DFT results

Crystal  Symmetry  System  Method  Result  measured
NbSBr2  C2  -  HSE06+D3  lattice constant a 13.03 Å; lattice constant b 4.913 Å; lattice constant c 6.992 Å; density 4.406 g/cm³; mean distance to the nearest neighbour 2.381 Å; β of the conventional cell 106.3 °  -
PtNO2F6  Cmmm  uniaxial [010] strain of +1.6%  r2SCAN+D3(BJ)  lattice constant a 6.517 Å; lattice constant b 6.987 Å; lattice constant c 5.497 Å; density 4.711 g/cm³; mean distance to the nearest neighbour 1.673 Å; shortest distance from F to its first shell of neighbours 1.897 Å  -
Ge3Si3C4  R3m  at 2 GPa  r2SCAN+rVV10  lattice constant a 2.901 Å; lattice constant c 52.57 Å; density 4.554 g/cm³; mean distance to the nearest neighbour 1.969 Å; shortest distance from C to its first shell of neighbours 1.746 Å; longest distance from C to its first shell of neighbours 1.973 Å  -
HfMoWN3  Imm2  at 5 GPa  r²SCAN  lattice constant a 2.874 Å; lattice constant b 3.888 Å; lattice constant c 11.78 Å; density 12.62 g/cm³; mean distance to the nearest neighbour 1.994 Å; shortest distance from N to its first shell of neighbours 1.944 Å  -
Sr4Ni3PdIn4  Pm  -  r²SCAN  lattice constant a 7.528 Å; lattice constant b 4.511 Å; lattice constant c 8.373 Å; density 6.378 g/cm³; mean distance to the nearest neighbour 2.863 Å; β of the conventional cell 90.40 °  -
211 MAX phase Nb2AlC  -  uniaxial [11-20] strain of +3.6%  r²SCAN  lattice constant a 3.111 Å; lattice constant c 13.79 Å; density 6.324 g/cm³; mean distance to the nearest neighbour 2.343 Å; shortest distance from C to its first shell of neighbours 2.170 Å; longest distance from C to its first shell of neighbours 2.208 Å  unstrained Nb2AlC (MAX phase, P63/mmc): a = 3.1, c = 13.8 Å; unstrained Nb2AlC (P63/mmc): density 6.34 g/cm³ (polycrystal)
HfTaW2C4  C2/m  -  r²SCAN  lattice constant a 10.40 Å; lattice constant b 3.138 Å; lattice constant c 5.491 Å; density 14.56 g/cm³; mean distance to the nearest neighbour 2.183 Å; β of the conventional cell 99.40 °  -
Li4HF3  Pm-3m  -0.75% uniaxial strain along [111]  HSE  lattice constant a 4.005 Å; density 2.217 g/cm³; mean distance to the nearest neighbour 2.002 Å; shortest distance from Li to its first shell of neighbours 2.002 Å; longest distance from Li to its first shell of neighbours 2.002 Å; mean transverse strain 0.096 %  -
C16H28CuN2O2  C2/c  -  r2SCAN+D3(BJ)  lattice constant a 11.03 Å; lattice constant b 9.628 Å; lattice constant c 15.94 Å; density 1.357 g/cm³; mean distance to the nearest neighbour 1.140 Å; β of the conventional cell 96.04 °  -
CuScSe2  P3m1  -  GGA-PBEsol  lattice constant a 3.888 Å; lattice constant c 6.208 Å; density 5.444 g/cm³; mean distance to the nearest neighbour 2.447 Å  CuScSe2 (trigonal, P-3): density 5.39 g/cm³ (X-ray)
CoIrGe2  P21  uniaxial [001] strain of +1.6%  r²SCAN  lattice constant a 4.756 Å; lattice constant b 4.749 Å; lattice constant c 4.895 Å; density 11.91 g/cm³; mean distance to the nearest neighbour 2.349 Å; shortest distance from Co to its first shell of neighbours 2.312 Å  -
Lu2S3  Pnma  -1% uniaxial strain along [001]  r²SCAN  lattice constant a 10.45 Å; lattice constant b 3.778 Å; lattice constant c 10.28 Å; density 7.303 g/cm³; mean distance to the nearest neighbour 2.714 Å; shortest distance from S to its first shell of neighbours 2.687 Å  unstrained Lu2S3 (rhombohedral, R-3c): density 6.26 g/cm³ (298 K)
MnNi5Fe2  I4/mmm  -  GGA-PBEsol  lattice constant a 3.508 Å; lattice constant c 14.07 Å; density 8.822 g/cm³; mean distance to the nearest neighbour 2.468 Å; shortest distance from Ni to its first shell of neighbours 2.464 Å; longest distance from Ni to its first shell of neighbours 2.496 Å  -
MnFe3  R-3m  -  GGA-PBEsol  lattice constant a 7.885 Å; lattice constant c 2.389 Å; density 8.614 g/cm³; mean distance to the nearest neighbour 2.389 Å  -
orthorhombic tin monoselenide  Pnma  uniaxial [001] strain of +0.75%  r2SCAN+rVV10  lattice constant a 11.57 Å; lattice constant b 4.118 Å; lattice constant c 4.606 Å; density 5.980 g/cm³; mean distance to the nearest neighbour 2.758 Å; shortest distance from Se to its first shell of neighbours 2.758 Å  SnSe (orthorhombic Pnma layered): a = 11.48, b = 4.15, c = 4.43 Å (ceramic, 300 K, Pnma setting, XRD, on the paper's own axes); unstrained SnSe (orthorhombic, Pnma): density 6.18 g/cm³
CoAuAgIn  I-4m2  at 1.5 GPa  GGA-PBEsol  lattice constant a 4.525 Å; lattice constant c 6.199 Å; density 12.52 g/cm³; mean distance to the nearest neighbour 2.742 Å; shortest distance from In to its first shell of neighbours 2.742 Å; longest distance from In to its first shell of neighbours 3.199 Å  -